DFT results

HfTiC₂ (hafnium titanium carbide) (R-3m) by r²SCAN -> mass per unit volume 9.17 g cm⁻³, E_hull (compound itself excluded from the hull) 47 meV/atom, cohesive energy 7.55 eV atom⁻¹, N(E_F) 0.12 per eV per atom
Zn₃V₂O₈ (zinc vanadium oxide) (R-3m), (0001) face by r²SCAN -> VBM depth below vacuum 7.3 eV
OsBeGe (osmium beryllium germanide) (Fdd2) by r²SCAN with the gap of HSE06, with independent particles -> highest principal refractive index n_max (1550 nm) 4.51
Ti₄La₃Si₂N₁₁ (P4bm) by revTPSS -> mass per unit volume 4.76 g cm⁻³
AgNbN₂ (silver niobium nitride) (R-3m) by r²SCAN+rVV10 -> E_f -0.5 eV atom⁻¹
intermetallic RuPtAl₂ (P4/mmm), (110) face by r²SCAN -> surface formation energy 1.9 J m⁻²
NaSr4Sc2B8O18ICl2 (P42nm) by r²SCAN -> atomic volume 13 A^3/atom
LaGeBO5 (P31) by r²SCAN -> mass per unit volume 5.15 g cm⁻³, E_hull (compound itself excluded from the hull) -5 meV/atom, cohesive energy 6.30 eV atom⁻¹
α-PbO2-type TiO₂ by r²SCAN -> modulus of elasticity in shear 94 GPa, Young's modulus 248 GPa [measured: TiO2 (P42/mnm): Young's modulus = 284.2 GPa (density 4250 kg/m3, read from graph); TiO2 (rutile, P42/mnm): shear modulus = 110 GPa (298 K)]
NdZr₃F₁₅ (neodymium zirconium fluoride) (R3m) by r²SCAN (remark: 4f moments left out) -> magnetic moment 0.0 μ_B/atom
BaRe₂Os₂Si₄ (barium rhenium osmium silicide) (C2/m) by BEEF-vdW -> magnetic moment 0.0 μ_B/atom
AlZnON (R3m) by r²SCAN, harmonic -> lowest Γ-point optical phonon frequency (r2SCAN, negative if imaginary) 150 cm^-1, highest zone-centre mode frequency from r²SCAN, neglecting LO–TO splitting 680 cm^-1, lowest wavenumber of the cell-doubling phonons calculated with r2SCAN (negative if imaginary) 86 cm^-1, r2SCAN most negative phonon frequency (0 if no imaginary modes) 0 cm^-1, maximum phonon frequency (r2SCAN) 828 cm^-1, average phonon frequency ⟨ω⟩ calculated with r2SCAN 429 cm^-1
K3W2Cl9 (P63/m) by r²SCAN+U+rVV10 -> atomic volume 26 A^3/atom [measured: volume = 25.86 Å³/atom (diffraction)]
In3As2Te (P-3m1) by r²SCAN+rVV10 -> atomic volume 25 A^3/atom
Cu₂Pd₃O₈ (copper palladium oxide) (C2/m) by r²SCAN+U -> mass per unit volume 6.73 g cm⁻³, E_hull (compound itself excluded from the hull) 90 meV/atom
PF₃ (Pa-3) by HSE06+D3 -> computed smallest valence-to-conduction band separation at the same k-point 7.36 eV, mass per unit volume 2.05 g cm⁻³, E_hull (compound itself excluded from the hull) 30 meV/atom
LuBiCl₆ (lutetium bismuth chloride) (R3) by PBEsol -> E_f -1.7 eV atom⁻¹
SrTa2V2O11 (Cc) by r²SCAN+U -> E_f -2.9 eV atom⁻¹
Sc3BeB5 (P-62m), spin-orbit: if heavy by phonons alone in r²SCAN, at 300 K -> phonon-limited electrical resistivity at 300 K (r2SCAN, including any spin-orbit correction) 13.86 uOhm cm, electron λ_mfp (300 K, r2SCAN, any SOC correction applied) 10.5 nm
LiBaGa₃N₄ (lithium barium gallium nitride) (P2/m) by r²SCAN -> magnetic moment 0.0 μ_B/atom
PbCa₂GeTe₄ (Cm) by r²SCAN+rVV10 -> computed band gap 1.3 eV
cinnabar-type HgSe (P3121) by HSE06 -> computed smallest valence-to-conduction band separation at the same k-point 1.49 eV, computed band gap including spin-orbit coupling 1.40 eV [measured: HgSe (F-43m): band gap = 0.0 eV (zero-gap material)]
Sc4Zr5 (P-6m2) by r²SCAN -> spin polarization P of the electric current (P < 0 for minority spin) 0.00 %, minimum plasma frequency over all directions 2.22 eV, largest plasma energy ħω_p along any direction 2.31 eV, product of bulk resistivity and electron mean free path 23.8 10⁻¹⁶ Ω m², ρλ along the best axis 22.5 10⁻¹⁶ Ω m², resistivity times electron mean free path along the axis where the product is largest 26.9 10⁻¹⁶ Ω m²
Cs₂Al₂CH₂Te₃ (P2/c), temperature: 300 by Boltzmann equation in r²SCAN -> average frequency-normalised phonon broadening at 300 K at the r2SCAN level 12.8 %